At the r2SCAN+rVV10 level, KCd4As3 (R-3m) shows a V/N of 26 Å³/atom. When it is measured, the volume is 25.91 Å³/atom (200 K, diffraction).

According to r²SCAN, Y2Ir2Ga3 (C2/m) has a formation enthalpy of -0.9 eV per atom.

At the r²SCAN level, Pd5BiTe (P4/mmm) shows a rigidity modulus of 19.2 GPa, a Young's modulus (Y) of 54.9 GPa, a Poisson ratio of 0.43, a ρ of 11.2 g cm⁻³, a B of 125 GPa and a universal elastic anisotropy index of 3.3.

According to r²SCAN, Mg₂MoCo₅B₂ (P4/mbm) has a N_4d(EF) of Mo in states/(eV·Mo atom) of 0.78, a N_3d(EF) of Co in states/(eV·Co atom) of 0.42 and a N_2p(EF) of B in states/(eV·B atom) of 0.15.

According to r2SCAN+rVV10 shifted to the HSE06 gap, C₄H₁₂N₁₈O₄Zn (P2₁/c) has a static index of refraction (electronic only) of 1.73, a high-frequency dielectric constant ε∞ of 3.00, a refractive index n (λ = 589 nm) of 1.76, a zero-frequency electronic birefringence Δn(0) of 0.372, a birefringence value (Δn) at λ = 589 nm of 0.400 and a νd of 36.

According to r²SCAN, Fe₂RhPd (P4/mmm) has an interband ε2 at 0.5 eV of 25, an interband ε2 at 0.75 eV of 15, an interband ε2 at 1 eV of 19, an interband ε2 at 1.25 eV of 18, an interband ε2 at 1.5 eV of 24 and an interband ε2 at 2 eV of 28.

According to r²SCAN, CsLaPdO₃ (C2/m) has a 4d orbital population per Pd atom (occupied states) of 8.6, an occupied Pd 4d band center relative to the valence band maximum of -2.55 eV, a 2p orbital population per O atom (occupied states) of 4.9 and an occupied O 2p band center relative to the valence band maximum of -2.73 eV.

According to r2SCAN+rVV10, Ba2HgO2At2 (C2/m) has a b-axis hole mass mh,b of 0.68 m0, a m*h (8° off [101̄]) of 0.98 m0 and a m*h (15° off [101]) of 2.1 m0.

According to r2SCAN+rVV10, C12H14N2O4S (Pc) has an energy separation between the two highest valence bands of 0.00 eV.

At the r²SCAN level, Sc₃IrCu₂Al₃ (P6̄2m) shows a maximum ρλ over the transport axes of 19.2 ×10⁻¹⁶ Ω m².

According to r²SCAN, ScHfN (P3m1) has a Bader partial charge averaged over Sc sites of 1.45 e, a Bader partial charge averaged over Hf sites of 0.57 e and a Bader partial charge averaged over N sites of -2.02 e.

At the r2SCAN+rVV10 level, NiPdSb6 (C2/m) shows a first-neighbor distance r(Ni–Sb) of 2.56 Å and a first-neighbor distance r(Pd–Sb) of 2.66 Å.

According to r2SCAN+U, SmCrTeO₆ (P3̄1c) has a hole effective mass in the ab plane of 4.6 m0 and a hole effective mass along the c axis of 7.3 m0.

According to r2SCAN+rVV10, La₆SbSe₃S₂ (C2/m) has a N_5d(EF) of La in states/(eV·La atom) of 0.76, a N_4f(EF) of La in states/(eV·La atom) of 0.18, a N_5s(EF) of Sb in states/(eV·Sb atom) of 0.002, a N_5p(EF) of Sb in states/(eV·Sb atom) of 0.10, a N_4p(EF) of Se in states/(eV·Se atom) of 0.064 and a N_3p(EF) of S in states/(eV·S atom) of 0.054.

At the r2SCAN shifted to the HSE06 gap level, NaCa₃SbO₆ (R3̄c) shows an energy at which direct absorption first reaches 1 per micrometre of 5.58 eV, a calculated absorption onset relative to the band gap of 0.44 eV, an energy at which direct absorption first reaches 10 per micrometre of 6.23 eV, a coefficient of direct absorption for 589 nm light of 0.00 per μm and a limiting efficiency of a 0.5-micrometre-thick solar cell based on the direct absorption spectrum of 0.0 %.

According to r2SCAN+rVV10 shifted to the HSE06 gap, C20H28N2O4 (P-1) has an energy at which direct absorption first reaches 1 per micrometre of 3.70 eV, a calculated absorption onset relative to the band gap of 0.15 eV, an energy at which direct absorption first reaches 10 per micrometre of 3.70 eV, a coefficient of direct absorption for 589 nm light of 0.00 per μm and a limiting efficiency of a 0.5-micrometre-thick solar cell based on the direct absorption spectrum of 0.5 %.